## SrNiF6 (R-3)
r2SCAN+U results
average volume per atom: 11.9 Å³/atom
observed: SrNiF6 (R-3m): volume = 12.02 Å³/atom (diffraction)

## Ge2BrCl3 (Pc)
optB86b-vdW results
average volume per atom: 26.3 Å³/atom

## SrTa2O2Cl8 (P4/nnc)
r2SCAN+rVV10 results
average volume per atom: 25.3 Å³/atom

## SrAu2Hg (Fm-3m)
DFT-r2SCAN results
average volume per atom: 24.0 Å³/atom

## Y3IrI2Br (P21/m)
r2SCAN+rVV10 results
average volume per atom: 30.4 Å³/atom

## ZnGaON (Pmn2_1)
r2SCAN+rVV10 results
average volume per atom: 11.5 Å³/atom

## RbInH4 (I4_1/a)
DFT-r2SCAN results
average volume per atom: 18.6 Å³/atom

## CaBiH (P4/nmm)
DFT-r2SCAN results
average volume per atom: 22.4 Å³/atom

## sulphur trioxide (SO3) (P2_1/c)
r2SCAN+D4 results
average volume per atom: 13.0 Å³/atom
observed: volume = 13.78 Å³/atom (diffraction)

## half-Heusler MnPtSn (F-43m)
r2SCAN+rVV10 results
average volume per atom: 19.7 Å³/atom
observed: volume = 20.48 Å³/atom (diffraction)

## RbAg2TaSe4 (Ama2)
r2SCAN+rVV10 results
average volume per atom: 29.7 Å³/atom

## BePdS2 (P-4m2)
DFT-r2SCAN results
average volume per atom: 16.6 Å³/atom

## YPt2In (P6_3/mmc)
DFT-r2SCAN results
average volume per atom: 20.2 Å³/atom

## La7Lu (Fm-3m)
DFT (LDA) results
average volume per atom: 31.4 Å³/atom

## Pb3SnS3I2 (P3m1)
r2SCAN+rVV10 results
average volume per atom: 30.4 Å³/atom

## KNdBi6 (Fm-3m)
r2SCAN+rVV10 results
average volume per atom: 30.8 Å³/atom

## Ba2ZnTeO6 (Fm-3m)
DFT-HSE06 results
average volume per atom: 13.5 Å³/atom

## CaI3(SCN) (P-1)
r2SCAN+rVV10 results
average volume per atom: 31.6 Å³/atom

## NaGaSe2 (I-42d)
DFT-PBEsol results
average volume per atom: 26.1 Å³/atom

## Ta3Te4 (P63/m)
r2SCAN+rVV10 results
average volume per atom: 25.7 Å³/atom

## Cd2TlAsTe (P3m1)
r2SCANh results
average volume per atom: 30.0 Å³/atom

## Al3Si5P2 (I-4m2)
DFT-r2SCAN results
average volume per atom: 20.9 Å³/atom

## La2NiI2 (P-6m2)
DFT-r2SCAN results
average volume per atom: 37.6 Å³/atom

## LaNi2Si2 (I4/mmm)
DFT-r2SCAN results
average volume per atom: 16.3 Å³/atom